Q: What does EAM (force field) give for AuTa (P4/mmm, #123) (cell parameters taken from AuCu)?
A: The elastic stiffness coefficient c11 is 460.6 GPa, the elastic stiffness coefficient c12 is 252.6 GPa, the elastic stiffness coefficient c13 is 432.3 GPa, the elastic stiffness coefficient c33 is 485.9 GPa and the elastic stiffness coefficient c44 is 166.4 GPa.

Task: estimate the PBE result for Na2AgCuO4 (Amm2, #38).
Answer: E_form -0.8 eV/atom

Q: What does SevenNet-l3i5 (machine-learned potential) give for CoCu5Sn6 (R-3, #148) (+3% (0001) biaxial strain)?
A: The volume per atom is 19 Å^3/atom.

Q: What does MACE-MPA-0 (machine-learned potential) give for PtPdSi2 (Pmn21, #31) (uniaxial strain ∥ [100]: -1%)?
A: The volume per atom is 15 Å^3/atom.

Task: estimate the LDA result for a two-dimensional (2D) nanosheet of InSe (indium monoselenide).
Answer: lattice parameter a 3.970 Å, unit cell dimension b 10.98 Å, avg. NN distance rNN 2.626 Å and distance between the outermost atomic planes 3.351 Å

When unstrained HfN (Fm-3m) is measured, the band gap is 0 eV (a metal, no gap).
Task: estimate the PBEsol result for rock-salt HfN (Fm-3m) (on the lattice of ScN).
Answer: calculated bandgap 0.0 eV

Task: estimate the PET-MAD-S 1.6 (machine-learned potential) result for GeSi2 (P-3m1, #164) (-2.4% (0001) biaxial strain).
Answer: volume per atom 20 Å^3/atom

Q: What does PBE give for W4SSe7 (P3m1, #156)?
A: The reciprocal of the direction-averaged inverse hole effective mass is 0.966 m₀.

In the lab, unstrained MnB2 (P6/mmm) shows an ordered moment of 2.6 μB (powder, for Mn, neutron diffraction).
Task: estimate the r2SCAN result for MnB2 (manganese diboride) (P6/mmm, #191) (biaxially strained by -3.6% in the (11-20) plane, cell otherwise fixed) (remark: not the ground state).
Answer: density of states within about 0.2 eV of the Fermi energy 0.416 states/eV per atom, average Fermi velocity 4.035 10⁵ m/s, spin polarisation near the Fermi level 8.86 %, largest local magnetic moment (spin contribution) 2.161 μ_B, total energy per atom referenced to zero strain 21.60 meV atom⁻¹ and mean biaxial stress (tension positive) -12.05 GPa

Q: What does LAK give for Pb2TeO5 (C2/c, #15) (remark: doubtful: it includes the strain energy of another functional's geometry)?
A: The E_form is -1.5 eV/atom.

Q: What does PBE+D3(BJ) give for Re2S2SeTe (P3m1)?
A: The E_form is -0.2 eV/atom.

Task: estimate the PBE result for Sc2AgTiN4 (P-6m2, #187) (-1.5% (0001) biaxial strain).
Answer: volume per atom 13 Å^3/atom

Task: estimate the PBE result for Y3In5N8 (Cmm2, #35) (+1.2% (001) biaxial strain).
Answer: effective mass of electrons 0.16 m₀

Q: What does PBE+D3(BJ) give for Mo3WS8 (Imm2, #44)?
A: The volume per atom is 17 Å^3/atom.

Q: What does PBE+D3(BJ) give for B2NP (Cmm2, #35)?
A: The lattice parameter a is 2.824 Å, the unit cell dimension b is 7.080 Å, the c lattice constant is 5.030 Å, the crystallographic density Dx is 2.199 g/cm³, the avg. NN distance rNN is 1.559 Å and the shortest P nearest-neighbour distance is 1.775 Å.

Task: estimate the rVV10 result for SnGe7Se8 (Cm, #8).
Answer: calculated bandgap 0.8 eV

Q: What does PW91 give for Fe2Co3Pd3 (R-3m, #166)?
A: The magnetic moment per atom is 1.5 Bohr magnetons per atom.

Q: What does vdW-DF-C09 give for HfTiGe2 (Cmmm, #65)?
A: The density of states within about 0.2 eV of the Fermi energy is 0.465 states/eV per atom and the average Fermi velocity is 3.725 10⁵ m/s.

Q: What does r2SCAN give for MnNi (Amm2) (+2% uniaxial strain along [010]) (remark: doubtful: the average over energy may be far from the value at the Fermi level itself, and can even change the other way)?
A: The density of states within about 0.4 eV of the Fermi energy is 0.815 states/eV per atom.

Q: What does MS2 give for Y2ScInN4 (I-4m2)?
A: The reciprocal of the direction-averaged inverse hole effective mass is 0.511 m₀.

Task: estimate the PET-OMat-S (machine-learned potential) result for Na6GeTe (P-6m2).
Answer: volume per atom 30 Å^3/atom

Task: estimate the SevenNet-0 (machine-learned potential) result for Sr2ScNbO6 (P4/mmm) (remark: without LO-TO splitting).
Answer: top zone-centre optical mode 757 cm⁻¹

Measurements on unstrained LiNiO2 (R-3m) find a band gap of 0.4 eV (powder).
Task: estimate the r2SCAN result for LiNiO2 (lithium nickelate) (P4/mmm, #123) (+1.5% (110) biaxial strain).
Answer: calculated bandgap 0.0 eV

Task: estimate the PBE result for a two-dimensional (2D) nanosheet of NiO (nickel(II) oxide) (biaxial strain ε∥ = -1%).
Answer: magnetic moment per atom 0.5 Bohr magnetons per atom

Q: What does PBEsol give for HfSn3O6 (P4/mmm, #123)?
A: The volume per atom is 14 Å^3/atom.

Task: estimate the PBEsol result for Sr2ZrHfO6 (I4/m).
Answer: relative energy vs. the Amm2 polymorph -37.21 meV atom⁻¹

Task: estimate the PBEsol result for Ta2WMo3C6 (Cm, #8).
Answer: density of states within about 0.4 eV of the Fermi energy 0.462 states/eV per atom

Task: estimate the r2SCAN result for ScTaInAs (Pmmn, #59).
Answer: lattice parameter a 3.515 Å, unit cell dimension b 5.566 Å, c lattice constant 8.569 Å, crystallographic density Dx 8.233 g/cm³ and avg. NN distance rNN 2.640 Å

Experiment gives NaPb3 (Pm-3m) a volume of 29.13 Å³/atom (diffraction).
Task: estimate the r²SCAN+rVV10 result for NaPb3 (P4/mmm, #123).
Answer: volume per atom 29 Å^3/atom

Q: What does PBEsol give for Li2NiIn (F-43m, #216)?
A: The minimum optical phonon frequency ω_min at the Γ point (imaginary modes negative) is 160.6 cm⁻¹.

Q: What does LDA give for GaAlP2 (P3m1, #156)?
A: The ΘD (elastic) is 480.2 K.

Q: What does PBEsol give for Sn2SbBr (P-6m2, #187) (cell parameters taken from Sn2SbCl) (remark: doubtful: differences from other cells or methods may come from unequal k-meshes, smearings or other settings)?
A: The isotropic shear modulus μ (Hill approximation) is 13.18 GPa, the aggregate Young's modulus Y (VRH) is 36.30 GPa, the elastic stiffness coefficient c11 is 57.86 GPa, the elastic stiffness coefficient c12 is 41.07 GPa, the elastic stiffness coefficient c13 is 47.57 GPa and the elastic stiffness coefficient c33 is 56.43 GPa.